{"formula": "Rh4NiSi2", "sg": "R-3m, No. 166", "case": "(01-15) surface plane", "xc": "DFT (r2SCAN)", "electron work function [eV]": 4.8}
{"formula": "Sc2TeSe2", "sg": "Immm, No. 71", "case": "(011) surface plane", "xc": "DFT (r2SCAN)", "surface energy σ [J/m²]": 0.3}
{"formula": "Heusler AlTiCo2", "case": "(210) surface plane", "xc": "DFT (r2SCAN)", "surface energy σ [J/m²]": 2.9}
{"formula": "TaFeMn2O6", "sg": "R3, No. 146", "xc": "r2SCAN+U", "largest atom-resolved magnetic moment [μB]": 4.15, "μ_0M_s [T]": 0.51, "E(lowest non-FM order) − E(FM) [meV per magnetic atom]": -114}
{"formula": "scheelite-type MoCaO4", "sg": "I41/a, No. 88", "case": "(101) surface plane", "xc": "DFT (r2SCAN)", "surface energy σ [J/m²]": 0.7}
{"formula": "Fe8Mn", "sg": "I4/mmm, No. 139", "xc": "DFT (r2SCAN)", "mass density [g/cm³]": 7.79, "decomposition energy ΔEd (compound minus competing phases) [meV atom⁻¹]": 47, "atomisation energy per atom [eV per atom]": 4.46, "density of states at the Fermi energy [per eV per atom]": 0.70}
{"formula": "C6O3N6", "sg": "P21", "case": "(10-1) surface", "xc": "r2SCAN+D4", "surface energy σ [J/m²]": 0.1}
{"formula": "chalcopyrite ZnGeN2", "xc": "DD-r2SCANH with spin-orbit coupling", "excess of the smallest direct bandgap over the fundamental bandgap at the DD-r2SCANH level [eV]": 0.00}
{"formula": "GaZn2AgSe4", "sg": "I-42m, No. 121", "xc": "DFT (r2SCAN)", "enthalpy of formation [eV per atom]": -0.7}
{"formula": "ZnY2Si3", "sg": "Imm2, No. 44", "case": "(110) surface plane", "xc": "DFT (r2SCAN)", "surface energy σ [J/m²]": 1.2}
{"formula": "monoclinic As2Se3", "sg": "P21/c, No. 14", "xc": "r2SCAN+rVV10", "enthalpy of formation [eV per atom]": -0.1, "measured": "formation enthalpy -102.5 kJ/mol, or -0.2125 eV/atom (monoclinic, 298.15 K)"}
{"formula": "alpha-V2CoO6", "sg": "C2/m, No. 12", "xc": "r2SCAN+U", "net spin moment [μ_B/atom]": 0.0, "measured": "saturation moment per atom 0.5 μB (powder, in a saturating field, 2 K, SQUID-VSM)"}
{"formula": "Ba3P6O6N8", "sg": "P-3, No. 147", "xc": "r2SCAN0", "net spin moment [μ_B/atom]": 0.0}
{"formula": "PbErH", "sg": "P4/nmm, No. 129", "case": "(210) surface plane", "xc": "r2SCAN+rVV10", "electron work function [eV]": 3.7}
{"formula": "pyrochlore Sn2Nd2O7", "xc": "DFT (r2SCAN)", "bulk elastic modulus [GPa]": 181, "measured": "bulk modulus 199 GPa (polycrystal, ultrasonic resonance)"}
{"formula": "AlPu3", "sg": "Pm-3m, No. 221", "xc": "DFT (r2SCAN)", "V/N [Å³ per atom]": 25}
{"formula": "HfBa2O4", "sg": "I4/mmm, No. 139", "xc": "hybrid DFT (HSE06)", "calculated energy band gap [eV]": 4.8}
{"formula": "VMg2O3", "sg": "P-3m1, No. 164", "xc": "r2SCAN+U", "largest atom-resolved magnetic moment [μB]": 2.18, "μ_0M_s [T]": 0.00, "E(lowest non-FM order) − E(FM) [meV per magnetic atom]": -272.2}
{"formula": "orthorhombic Zn2BaAs2", "xc": "DFT (r2SCAN)", "V/N [Å³ per atom]": 23, "measured": "volume 23.19 Å³/atom (diffraction)"}
{"formula": "AlTa6Sb", "sg": "Pm-3, No. 200", "case": "(321) surface plane", "xc": "DFT (r2SCAN)", "surface energy σ [J/m²]": 2.2}
{"formula": "TlCo6La12", "sg": "Im-3, No. 204", "xc": "DFT (r2SCAN)", "enthalpy of formation [eV per atom]": -0.1}
{"formula": "Ga2Co3Mn3", "sg": "R3m, No. 160", "xc": "DFT (r2SCAN)", "G [GPa]": 85, "Young's modulus of elasticity [GPa]": 213}
{"formula": "marcasite-type RuP2", "xc": "hybrid DFT (HSE06)", "enthalpy of formation [eV per atom]": -0.8}
{"formula": "UCrO4", "sg": "Pbcn, No. 60", "xc": "the RPA on the spins' coupling (on r2SCAN+U's orbitals)", "remark": "too small to rank the orders", "E_AFM − EFM (RPA) [meV per magnetic atom]": 2}
{"formula": "VF3", "sg": "R-3c, No. 167", "xc": "hybrid DFT (HSE06)", "largest atom-resolved magnetic moment [μB]": 1.54, "μ_0M_s [T]": 0.00, "E(lowest non-FM order) − E(FM) [meV per magnetic atom]": -5}
{"formula": "Ag3SiTe4", "sg": "I-42m, No. 121", "xc": "r2SCAN+rVV10", "V/N [Å³ per atom]": 30}
{"formula": "VMg3O6", "sg": "R-3, No. 148", "xc": "DFT (r2SCAN)", "net spin moment [μ_B/atom]": 0.1}
{"formula": "Mo2TeSe3", "sg": "P3m1", "xc": "the RPA on the volume (on r2SCAN's orbitals)", "volume in the random-phase approximation [Å³ per atom]": 21.70}
{"formula": "rutile SnO2", "sg": "P42/mnm, No. 136", "case": "(210) surface plane", "xc": "DFT (r2SCAN)", "surface energy σ [J/m²]": 1.6}
{"formula": "Rb6Na2MnW6O24·12H2O", "sg": "R-3m, No. 166", "xc": "hybrid DFT (HSE06)", "HSE06 bulk modulus [GPa]": 33, "elastic shear modulus μ at the HSE06 level [GPa]": 12, "E (HSE06) [GPa]": 33}
{"formula": "AgTiF6", "sg": "P-1", "xc": "DFT (r2SCAN)", "V/N [Å³ per atom]": 14, "measured": "volume 14.10 Å³/atom (diffraction)"}
{"formula": "ordered Ga0.75Al0.25Sb", "sg": "P-43m, No. 215", "xc": "r2SCAN+rVV10", "mass density [g/cm³]": 5.24, "decomposition energy ΔEd (compound minus competing phases) [meV atom⁻¹]": 2, "atomisation energy per atom [eV per atom]": 3.21}